Calculations on RuAl (Cmme) with HSE06 hybrid DFT yield a near-Fermi-level density of states (DOS, window half-width ≈ 0.2 eV) of 0.517 states/eV per atom.

When PbO2 (P42/mnm) is measured, the volume is 13.88 Å³/atom (diffraction). Calculations on pyrite-type PbO2 (Pa-3) with MACE-MPA-0 (machine-learned potential) yield an average volume per atom of 13.6 Å^3/atom.

With rVV10, we obtain for monoclinic V$_2$MgO$_2$F$_8$ (C2/m, #12) a ΔE$_f$ of -3.01 eV/atom.

Calculations on ordered Ba0.5Ca0.5O (P4/mmm) with r2SCAN meta-GGA yield an average volume per atom of 18.1 Å^3/atom.

Calculations on tetragonal MoCs$_2$OCl$_5$ (I4mm, #107) with DFT-LDA (remark: doubtful: it includes the strain energy of another functional's geometry) yield a ΔE$_f$ of -1.80 eV/atom.

With MACE-MPA-0 (machine-learned potential), we obtain for monoclinic Cd$_2$Zn$_2$OTe$_3$ (C2, #5) a bulk modulus B of 49 GPa.

With r2SCAN meta-GGA, we obtain for trigonal VTaN (P31m, #157) a resistivity ρ at 300 K of 39.3 micro-ohm cm.

Calculations on trigonal Li$_2$PbF$_6$ (lithium hexafluoroplumbate) (P$\bar{3}$1m, #162) with r2SCAN meta-GGA yield an ε$_s$ of 7.6.

In the lab, unstrained MgSe (phase not stated) shows a refractive index of 2.44 (at 589 nm). With HSE06+BSE, we obtain for zinc-blende MgSe (F-43m) (+2.4% biaxial strain in the (111) plane, other dimensions held) a 589 nm refractive index with excitonic contributions included of 2.484.

Calculations on tetragonal BeCN$_2$ (I$\bar{4}$m2, #119) (under 2.5 GPa pressure) with G0W0+BSE yield a ground-state direct-exciton binding energy of 1.182 eV and a 589 nm refractive index with excitonic contributions included of 1.896.

With HSE06 hybrid DFT, we obtain for trigonal Zn$_2$BeSe$_2$Te (P3m1, #156) (remark: doubtful: it includes the strain energy of another functional's geometry) a ΔE$_f$ of -0.76 eV/atom.

Calculations on NbMo7C4 (P3m1) with r2SCAN meta-GGA yield an average volume per atom of 12.7 Å^3/atom.